Simulation summary

- CaGaAlO$_4$ (space group Imma): r2SCAN meta-GGA cell volume per atom 11 Å³/atom
- Bi2SF4 (space group P-3m1): r²SCAN+rVV10 cell volume per atom 19 Å³/atom
- Na$_3$Li(SO$_4$)$_2$ (space group P$\bar{1}$): r²SCAN+rVV10 cell volume per atom 11 Å³/atom
- KCuGeP$_2$ (space group I$\bar{4}$m2): r2SCAN meta-GGA cell volume per atom 21 Å³/atom
- Tl$_2$WO$_4$ (space group P$\bar{3}$m1): r²SCAN+rVV10 cell volume per atom 19 Å³/atom
- Li$_2$Cd$_2$S$_3$ (space group R$\bar{3}$m): r²SCAN+rVV10 cell volume per atom 18 Å³/atom
- Au2In22Ge9S44 (space group P-1): r²SCANh cell volume per atom 23 Å³/atom
- TaNi (space group P4/nmm): r2SCAN meta-GGA cell volume per atom 14 Å³/atom
- kagome FeSn (space group P6/mmm): r2SCAN meta-GGA cell volume per atom 18 Å³/atom; vs experiment: volume = 18.15 Å³/atom (diffraction)
- Cs$_2$PdAu$_2$ (space group Cmce): r²SCAN+rVV10 cell volume per atom 30 Å³/atom
- Sc$_2$NCl$_2$ (space group P$\bar{3}$m1): r²SCAN+rVV10 cell volume per atom 17 Å³/atom
- Mg$_2$Pt$_5$Ge (space group Pbam): r2SCAN meta-GGA cell volume per atom 15 Å³/atom
- TlBiS$_2$ (space group R$\bar{3}$m): r2SCAN meta-GGA cell volume per atom 27 Å³/atom; vs experiment: volume = 26.59 Å³/atom (295 K, diffraction)
- Co$_2$NiPt$_3$ (space group C2/m): r2SCAN meta-GGA cell volume per atom 13 Å³/atom
- Sc$_4$TiN$_4$ (space group I4/m): r2SCAN meta-GGA cell volume per atom 12 Å³/atom
- Ti$_3$BeGe$_4$Sb$_2$ (space group Cmcm): r2SCAN meta-GGA cell volume per atom 17 Å³/atom
- Mn2Co2Ni2SnGe (space group R-3m): r2SCAN meta-GGA cell volume per atom 13 Å³/atom
- GeNb$_2$MoS$_6$ (space group P6$_3$22): r2SCAN meta-GGA cell volume per atom 19 Å³/atom
- CuPd$_7$S$_8$ (space group Pm): r2SCAN meta-GGA cell volume per atom 17 Å³/atom
- CaMo$_2$O$_4$ (space group Fd$\bar{3}$m): r²SCAN+U cell volume per atom 14 Å³/atom
- Nb$_5$VGe$_5$ (space group I222): r2SCAN meta-GGA cell volume per atom 16 Å³/atom
- Li$_7$Ho$_8$CuO$_{16}$ (space group Pm): r2SCAN meta-GGA cell volume per atom 12 Å³/atom
- Mg$_3$V$_2$O$_8$ (space group Cmce): DFT (PBEsol) cell volume per atom 11 Å³/atom
- KCu$_3$S$_2$ (space group C2/m): r2SCAN meta-GGA cell volume per atom 18 Å³/atom; vs experiment: volume = 18.23 Å³/atom (diffraction)